First-principles data

According to r²SCAN+rVV10, MnHfBr6 (space group R-3) has a largest local spin magnetic moment μ_spin of 4.587 μB.
At the rVV10 level, CrSiTe3 (space group R-3) (+0.8% axial strain in the [1-100] direction) shows a largest local spin magnetic moment μ_spin of 3.122 μB, a strain energy per atom of 0.451 meV per atom and a σ_uniaxial (tensile > 0) of 0.628 GPa. In experiments on unstrained CrSiTe3 (rhombohedral van der Waals layered, R-3), the ordered moment is 2.8 μB (single crystal, for Cr, 2 K, isothermal magnetization).
At the HSE06 level, perovskite GdScO3 (uniaxial ε_[100] = +3%, ε_⊥ = 0) shows a largest local spin magnetic moment μ_spin of 6.935 μB, a strain energy per atom of 11.11 meV per atom and a σ_uniaxial (tensile > 0) of 9.273 GPa.
At the PBEsol+SOC level, VMoF6 (space group R-3) (+2.25% axial strain in the [11-20] direction) shows a largest local spin magnetic moment μ_spin of 2.403 μB and a largest magnitude of the atomic orbital moment μ_L of 0.097 μB.